Within r²SCAN, zirconium incorporated on the hafnium sublattice (ZrHf) in Hf$_2$Ge [I4/mcm] (Zr doping level: 6.25%) is found to have a near-Fermi-level density of states (DOS, window half-width ≈ 0.4 eV) of 0.374 states/eV per atom. Within PBEsol, a neutral missing nitrogen atom (VN) (next to 4 Hf and 2 Zr) in HfZr$_2$N$_3$ [I4/mmm] (supercell of 30 atoms) is found to have an average nearest-neighbor outward relaxation at the defect site of 0.050 Å and a maximum host-atom displacement of 0.063 Å. Ti2MoWSi8 [C222] was studied in PBE, where its near-Fermi-level density of states (DOS, window half-width ≈ 0.4 eV) equals 0.362 states/eV per atom and its energy of mixing ΔE$_{mix}$ (reference states: TiWSi$_4$ and TiMoSi$_4$, both in space group F222) equals -0.207 meV per atom. A neutral silicon-on-tungsten antisite defect (SiW) (next to 2 Ge and 8 Si) in W$_2$GeSi$_3$ [Pm] (supercell of 24 atoms) was studied in LDA, where its near-Fermi-level density of states (DOS, window half-width ≈ 0.4 eV) equals 0.303 states/eV per atom. YScSiO$_5$ [C2] was studied in SevenNet-0 (machine-learned potential), where its enthalpy of formation equals -3.4 eV atom⁻¹. A neutral missing silicon atom (VSi) (site 2 of 4) in SnSi$_4$C$_5$ [P3m1] (30 atoms per supercell, pure elements as reference) was studied in revPBE (remark: doubtful: it includes the strain energy of another functional's geometry), where its E$_{form}$ equals 6.9 eV. Within PBEsol, the (110) surface of BaCa [Pm-3m] (16.4 Å film) is found to have a calculated band gap of 0.0 eV. A neutral missing iron atom (VFe) in β-iron monotelluride (supercell of 32 atoms) was studied in rVV10, where its near-Fermi-level density of states (DOS, window half-width ≈ 0.4 eV) equals 0.759 states/eV per atom, its near-E$_F$ spin polarization equals 6.19 % and its maximum local spin moment equals 2.175 Bohr magnetons. The (001) surface of bridgmanite (MgSiO3) [Pnma] (9.5 Å film) was studied in PBEsol, where its E$_{vac}$ − E$_{CBM}$ equals 3.1 eV. the GaAl$_2$PAs$_2$(11$\bar{2}$0) surface [P3m1] (5.9 Å thick) was studied in PBE, where its specific surface energy equals 0.8 J/m². A neutral missing lanthanum atom (VLa) in lanthanum sesquicarbide (La$_2$C$_3$) [I$\bar{4}$3d] (40-site supercell, μ_La at the La-rich limit) was studied in PBEsol (remark: doubtful: it includes the strain energy of another functional's geometry), where its E$_{form}$ equals 2.7 eV. Within PET-OMat-S (machine-learned potential), InGaS3 [Cm] (remark: without LO-TO splitting) is found to have a highest-frequency Γ mode without LO–TO splitting of 373 cm^-1. A neutral silicon-on-germanium antisite defect (SiGe) (6-fold site) in SnGe$_4$SiN$_8$ [C2/m] (supercell of 28 atoms) was studied in r²SCAN, where its average nearest-neighbor outward relaxation at the defect site equals -0.062 Å and its maximum host-atom displacement equals 0.072 Å. Within PBEsol, GaAl$_4$P$_4$As [R3m] is found to have a frequency of the lowest Γ-point optical mode (negative values denote imaginary frequencies) of 55.81 cm^-1. AlGa$_2$B$_3$N$_3$As$_3$ [P$\bar{6}$2m] was studied in PBE+D3(BJ) (remark: doubtful), where its relative permittivity ε$_r$ (electronic contribution, averaged over directions) equals 12.43 and its long-wavelength index of refraction (isotropic average) equals 3.526. Within PBE, SnSiO4 [C2] is found to have a CBM effective mass of 0.64 mₑ. the Y$_2$AlSnSi$_2$(010) surface [C2/m] (4.2 Å thick) was studied in PBE, where its calculated band gap equals 0.0 eV. Rb$_4$PdPtC$_4$ [C2/m] was studied in PBEsol (remark: doubtful), where its m$_h$* (harmonic average over directions) equals 0.523 mₑ. the MoPt2-type VNi$_2$(001) surface (3.8 Å thick) was studied in PBEsol, where its mean nearest-neighbour (NN) spacing equals 2.495 Å, its film thickness (nucleus to nucleus) equals 2.527 Å and its minimum interatomic distance equals 2.495 Å. the SrSnP(100) surface [P4/nmm] (8.6 Å thick) was studied in PBEsol, where its mean nearest-neighbour (NN) spacing equals 2.624 Å, its film thickness (nucleus to nucleus) equals 6.438 Å and its minimum interatomic distance equals 2.397 Å. the rhombohedral nickel subsulphide(10$\bar{1}$1) surface (12.2 Å thick) was studied in r²SCAN, where its work function Φ equals 4.7 eV. Within PBE, the RuNiGe$_2$(100) surface [P2$_1$] (14.3 Å thick) is found to have a work function Φ of 4.4 eV. A neutral germanium-on-carbon antisite defect (GeC) in Ge$_3$C [R3m] (28-site supercell, μ_Ge at the Ge-rich limit) was studied in PET-OMAD-S (machine-learned potential), where its E$_{form}$ equals 0.4 eV. RhIrO4 [Cmmm] was studied in MACE-MPA-0 (machine-learned potential), where its frequency of the lowest Γ-point optical mode (negative values denote imaginary frequencies) equals 114.9 cm^-1. Within WC, InGaBi$_2$ [P$\bar{4}$m2] is found to have a calculated band gap of 0.0 eV. Phosphorus incorporated on the sulfur sublattice (PS) (site 1 of 2) in SnSSe [P3m1] (sublattice concentration 1/8) was studied in PBE+D3(BJ), where its unit-cell parameter a equals 3.782 Å, its lattice parameter c equals 11.37 Å, its average distance from the dopant site to its 3 nearest neighbors equals 2.608 Å and its relative change in volume per atom equals -2.592 %. cubic bismuth pyrostannate was studied in HSEsol, where its calculated band gap equals 3.7 eV. In experiments on Bi2Sn2O7 (phase not stated), the optical gap is 2.79 eV (powder, direct-transition Tauc plot, UV-vis diffuse reflectance). Within PBE, the W$_2$Ag(11$\bar{2}$0) surface [P$\bar{3}$m1] (11.6 Å thick) is found to have a mean nearest-neighbour (NN) spacing of 2.664 Å, a film thickness (nucleus to nucleus) of 9.758 Å and a minimum interatomic distance of 2.661 Å. Vanadium incorporated on the titanium sublattice in C54-titanium disilicide (V doping level: 25%) was studied in PBE, where its near-Fermi-level density of states (DOS, window half-width ≈ 0.4 eV) equals 0.327 states/eV per atom. Within PBE+D3(BJ), a 2D sheet of rhombohedral bismuth triselenide [R$\bar{3}$m] (2-layer-thick film) is found to have a calculated band gap of 0.5 eV. Measurements on Bi2Se3 (tetradymite-type layered, R-3m) find an optical gap of 0.63 eV (few layers, film, 3 layers, optical absorption). Iron incorporated on the cobalt sublattice (FeCo) in RhCo [Amm2] (-1.2% biaxial strain in the (10$\bar{1}$0) plane, 1/16 doping) was studied in PBEsol, where its near-Fermi-level density of states (DOS, window half-width ≈ 0.4 eV) equals 1.255 states/eV per atom, its near-E$_F$ spin polarization equals -0.86 %, its net spin magnetisation per cell equals 36.66 Bohr magnetons and its maximum local spin moment equals 2.679 Bohr magnetons. Mg substituting for Cu in stannite Cu2MnSnS4 [I-42m] (12.5% Mg) was studied in PBE, where its near-Fermi-level density of states (DOS, window half-width ≈ 0.4 eV) equals 0.183 states/eV per atom, its near-E$_F$ spin polarization equals -23.70 %, its net spin magnetisation per cell equals 19.03 Bohr magnetons and its maximum local spin moment equals 4.065 Bohr magnetons.